orthorhombic CdP<sub>2</sub>, point defect Vac<sub>P</sub><sup>×</sup> (site 1 of 2), cell size N<sub>atoms</sub> = 24 by PBE+D3(BJ) → calculated largest spacing between adjacent energy levels near the Fermi level 0.549 eV, calculated gap between the highest occupied and lowest unoccupied levels 0.000 eV [lab value: undoped CdP2 (P43212): band gap = 2.02 eV (single crystal, 293 K)]
stishovite (O<sub>2</sub>Si) [P4<sub>2</sub>/mnm] by HSE06@PBE → calculated largest spacing between adjacent energy levels near the Fermi level 7.851 eV, calculated gap between the highest occupied and lowest unoccupied levels 7.851 eV [lab value: optical gap = 8.75 eV (single crystal, 290 K, optical absorption threshold)]
SrCaZn4P4 [P-1] by RPBE → calculated largest spacing between adjacent energy levels near the Fermi level 0.980 eV, calculated gap between the highest occupied and lowest unoccupied levels 0.980 eV
AsB<sub>6</sub>P<sub>5</sub> [Cm], point defect Vac<sub>P</sub><sup>×</sup> (site 4 of 5), cell size N<sub>atoms</sub> = 36 by r²SCAN → calculated largest spacing between adjacent energy levels near the Fermi level 0.340 eV, calculated gap between the highest occupied and lowest unoccupied levels 0.000 eV
NaBiS2 [R-3m] by r²SCAN → calculated largest spacing between adjacent energy levels near the Fermi level 1.831 eV, calculated gap between the highest occupied and lowest unoccupied levels 1.831 eV [lab value: NaBiS2 (alloy, Fm-3m): band gap = 1.4 eV (nanostructure, optical absorption)]
Pb2GeS4 [P21/c], neutral Ge vacancy, 28-atom cell by HSE06@PBE → calculated largest spacing between adjacent energy levels near the Fermi level 2.259 eV, calculated gap between the highest occupied and lowest unoccupied levels 2.259 eV [lab value: undoped Pb2GeS4 (α, monoclinic, P21/c): band gap = 2.29 eV]
ordered Mg<sub>0.25</sub>Hg<sub>0.25</sub>Zn<sub>0.5</sub>S [P3m1], point defect As<sub>S</sub> (next to 3 Hg and 1 Zn), 1/16 substitution by PBE (remark: doubtful: the moment doesn't fit the electron count, so bands are partly filled on this k-mesh) → calculated largest spacing between adjacent energy levels near the Fermi level 0.413 eV, calculated gap between the highest occupied and lowest unoccupied levels 0.000 eV
Y2Si2O7 [P21/m], Ba substituting for Y, 1 in 8 by PBEsol → calculated largest spacing between adjacent energy levels near the Fermi level 4.635 eV, calculated gap between the highest occupied and lowest unoccupied levels 0.304 eV
ordered Mg<sub>2</sub>Sn<sub>0.5</sub>Si<sub>0.5</sub>O<sub>4</sub> [F-43m], point defect Vac<sub>Mg</sub><sup>×</sup>, cell size N<sub>atoms</sub> = 28 by PBE → calculated largest spacing between adjacent energy levels near the Fermi level 2.463 eV, calculated gap between the highest occupied and lowest unoccupied levels 0.000 eV
HfGeO4 [Cmmm], neutral O vacancy (next to 1 Ge and 2 Hf), 24-atom cell by PBE → calculated largest spacing between adjacent energy levels near the Fermi level 1.781 eV, calculated gap between the highest occupied and lowest unoccupied levels 1.781 eV
ordered Mg<sub>0.5</sub>Zn<sub>0.5</sub>Sn<sub>2</sub>O<sub>5</sub> [Amm2], point defect N<sub>O</sub> (next to 3 Sn and 1 Zn), 5% N substitution by HSE06@PBE → calculated largest spacing between adjacent energy levels near the Fermi level 2.499 eV, calculated gap between the highest occupied and lowest unoccupied levels 2.499 eV, net spin magnetic moment per cell 1 Bohr magnetons
ordered In<sub>0.5</sub>Al<sub>0.5</sub>N [R3m] by LDA → calculated largest spacing between adjacent energy levels near the Fermi level 0.804 eV, calculated gap between the highest occupied and lowest unoccupied levels 0.804 eV [lab value: In0.5Al0.5N (alloy, wurtzite, P63mc): optical gap = 2.56 eV (film, sputtered on sapphire, degenerate n-type 10^20-10^21 cm-3, Burstein-Moss shifted)]
rock-salt BrLi, point defect S<sub>Br</sub>, 1/16 substitution by PBE → calculated largest spacing between adjacent energy levels near the Fermi level 4.895 eV, calculated gap between the highest occupied and lowest unoccupied levels 0.000 eV [lab value: undoped BrLi (Fm-3m): band gap = 7.9 eV]
thortveitite (Sc2Si2O7) [C2/m], Mg substituting for Sc, 16.7% Mg by LDA → calculated largest spacing between adjacent energy levels near the Fermi level 4.257 eV, calculated gap between the highest occupied and lowest unoccupied levels 0.000 eV
ordered Ge<sub>0.1875</sub>Si<sub>0.8125</sub> [R3m] by HSE06@PBE → calculated largest spacing between adjacent energy levels near the Fermi level 0.917 eV, calculated gap between the highest occupied and lowest unoccupied levels 0.917 eV
wurtzite CdS, point defect Cd<sub>i</sub><sup>×</sup>, cell size N<sub>atoms</sub> = 36 by PBE+D3(BJ) → calculated largest spacing between adjacent energy levels near the Fermi level 0.735 eV, calculated gap between the highest occupied and lowest unoccupied levels 0.567 eV [lab value: undoped CdS (P63mc): band gap = 2.42 eV (bulk)]